DFT results

MnCdTe2 (space group R3m); DFT (PBEsol) (remark: not the ground state); V/N: 32.3 Å³/atom
rhombohedral GaAl4P4As (space group R3m), at a pressure of 6 GPa; GFN1-xTB (tight binding); V/N: 20.1 Å³/atom
rock-salt indium antimonide, (001) plane strained biaxially by +1.5%; SevenNet-l3i5 (machine-learned potential); V/N: 29.6 Å³/atom; vs experiment: unstrained InSb (F-43m): volume = 33.98 Å³/atom (diffraction)
rhombohedral Fe3TeO6 (space group R3); PET-OMat-S (machine-learned potential); V/N: 11.8 Å³/atom
TaWCo6 (space group P4/mmm), -3.6% uniaxial strain along [110]; EAM (force field); V/N: 12.2 Å³/atom
rhombohedral titanium chromium iodide (TiCrI6) (space group R3); DFT-LDA; V/N: 31.6 Å³/atom
monoclinic ordered WSe0.5Te1.5 (space group Pm), uniaxial [010] strain of -1.5%; r2SCAN+D3(BJ); V/N: 24.8 Å³/atom
tetragonal SrCa6Cd intermetallic (space group P4/mmm), (001) plane strained biaxially by -0.8%; PET-OMat-S (machine-learned potential) (remark: doubtful: it relaxed to a cell whose proportions differ from the given one's by over 8%); V/N: 39.5 Å³/atom